| Compound | Symmetry | System | Functional | Remark | Maximum zone-center phonon frequency (no LO-TO splitting) [cm⁻¹] | observed |
|---|---|---|---|---|---|---|
| TaTiSi2 | Pmmm | - | PET-OMat-S (machine-learned potential) | without LO-TO splitting | 389 | - |
| N₂WZr | P-3m1, no. 164 | - | GGA-PBEsol | without LO-TO splitting | 556 | - |
| cubic CsF₃Pb | Pm-3m, no. 221 | (001) plane strained biaxially by +1.5% | PBE+D3 | doubtful; without LO-TO splitting | 185 | - |
| 2H-GeSi | - | (0001) plane strained biaxially by +1% | GFN1-xTB (tight binding) | without LO-TO splitting | 325 | Si0.5Ge0.5 (diamond-type random alloy, Fd-3m): highest zone-centre phonon = 490 cm⁻¹ (film, 300 K, Raman scattering) |
| AsPS₃ | C2/m, no. 12 | - | PBE+D3(BJ) | without LO-TO splitting | 436 | - |
| O₂Ti | P3₂21, no. 154 | - | GGA-PBEsol | without LO-TO splitting | 975 | O2Ti (rutile, P42/mnm): highest zone-centre phonon = 826 cm⁻¹ (single crystal, B2g mode) |
| CdCo2SiO6 | P-3m1 | - | MACE-MPA-0 (machine-learned potential) | doubtful: it relaxed to a cell whose proportions differ from the given one's by over 8%; without LO-TO splitting | 617 | - |
| Si₃Sn | P3m1, no. 156 | - | GGA-PBE | without LO-TO splitting | 449 | - |
| InN₂Sc | R-3m, no. 166 | - | SevenNet-0 (machine-learned potential) | without LO-TO splitting | 564 | - |
| HfS₂Se₂Sn | P3m1, no. 156 | at 2 gigapascals | MACE-MPA-0+D3(BJ) (machine-learned potential) | without LO-TO splitting | 329 | - |
| trigonal Te | P3121 | - | PBE+D4 | without LO-TO splitting | 127 | highest zone-centre phonon = 141.1 cm⁻¹ (hexagonal (trigonal) tellurium, Raman) |
| K3NaW2O6 | P-3 | - | SevenNet-0 (machine-learned potential) | without LO-TO splitting | 824 | - |
| AgSn₄ | P-6m2, no. 187 | - | LDA | without LO-TO splitting | 130 | - |
| O₄SiTi | P-42₁m, no. 113 | - | MACE-MPA-0 (machine-learned potential) | without LO-TO splitting | 861 | - |
| AgBr | Fm-3m, no. 225 | at the lattice parameters of AgCl | revPBE+D3(BJ) | without LO-TO splitting | 138 | unstrained AgBr (Fm-3m): highest zone-centre phonon = 85 cm⁻¹ (25 K, far-infrared reflection) |
| O₃W | P4/nmm, no. 129 | (110) plane strained biaxially by -3% | GGA-PBE | without LO-TO splitting | 1098 | - |
| AlN | P63/mmc | - | rVV10 | without LO-TO splitting | 849 | AlN (F-43m): highest zone-centre phonon = 646 cm⁻¹ (film, infrared spectroscopic ellipsometry) |
| N₂ScY | P4/mmm, no. 123 | - | LAK | without LO-TO splitting | 521 | - |
| HfN₃VZr | P3m1, no. 156 | - | SevenNet-0 (machine-learned potential) | without LO-TO splitting | 542 | - |
| Cu7Al2Ga2 | P-6m2 | - | MACE-MPA-0 (machine-learned potential) | without LO-TO splitting | 334 | - |
| CoCu3 | C2/m | - | PET-OMat-S (machine-learned potential) | without LO-TO splitting | 267 | - |
| MoTe₂ | - | 2D sheet | LDA | without LO-TO splitting | 296 | - |
| CsO | Immm, no. 71 | +2% biaxial strain in (100), no Poisson relaxation | GGA-PBEsol | without LO-TO splitting | 828 | unstrained CsO (Immm): highest zone-centre phonon = 742 cm⁻¹ (by Raman scattering) |
| wurtzite HgSe | - | - | PBE+D3(BJ) | without LO-TO splitting | 175 | HgSe (F-43m): highest zone-centre phonon = 133 cm⁻¹ (90 K, Raman scattering) |